How well do first-principles methods describe NiCl2·6H2O (C2/m)?

Formation energy. Calculations give -1.099 eV/atom with r2SCAN+U+rVV10. Measurements give -502.67 kcal/mol for NiCl2(H2O)6, or -1.038 eV/atom (formation enthalpy, 298.15 K), -505.8 kcal/mol for NiCl2(H2O)6, or -1.044 eV/atom (formation enthalpy, 298 K) and -2109 kJ/mol for NiCl2(H2O)6, or -1.041 eV/atom (formation enthalpy, monoclinic, 298 K).

Volume. Calculations give 9.08 Å³/atom with r2SCAN+U+rVV10. In the lab it is 9.51 Å³/atom (100 K, diffraction).

Density. Calculations give 2.07 g/cm³ with r2SCAN+U+rVV10. In the lab it is 1.9 g/cm³, 1.91 g/cm³ (pycnometry) and 1.921 g/cm³ (296 K).